DFT-r2SCAN gives Mg2NbIr (F-43m, #216) an average volume per atom of 16.4 Å³/atom.
DFT-r2SCAN predicts that Ba6Au5Bi (Immm) has an average volume per atom of 33.3 Å³/atom.
DFT-r2SCAN predicts that Hf4Ir5Zn (P4/mmm) has an average volume per atom of 16.7 Å³/atom.
DFT-r2SCAN gives LaPdP (I41md, #109) an average volume per atom of 21.3 Å³/atom.
r²SCAN+rVV10 gives Cs2N2S (C2/c, #15) an average volume per atom of 28.0 Å³/atom.
DFT-r2SCAN predicts that ScAuZn (P-6m2, #187) has an average volume per atom of 18.0 Å³/atom.
Measurements on Rh2VSn (I4/mmm) find a volume of 15.04 Å³/atom (diffraction). DFT-r2SCAN gives Rh2VSn (I4/mmm, #139) an average volume per atom of 15.2 Å³/atom.
DFT-r2SCAN gives PtInGa2 (Cmcm, #63) an average volume per atom of 18.1 Å³/atom.
DFT-r2SCAN gives Ti3Co4Ge4 (Immm, #71) an average volume per atom of 13.7 Å³/atom.
r²SCAN+rVV10 gives C22H36N2O8S2 (P-1) an average volume per atom of 8.6 Å³/atom.
DFT-r2SCAN gives EuHfGe2O7 (C2, #5) an average volume per atom of 13.8 Å³/atom.
DFT-r2SCAN predicts that NaAlH2 (Pm, #6) has an average volume per atom of 15.5 Å³/atom.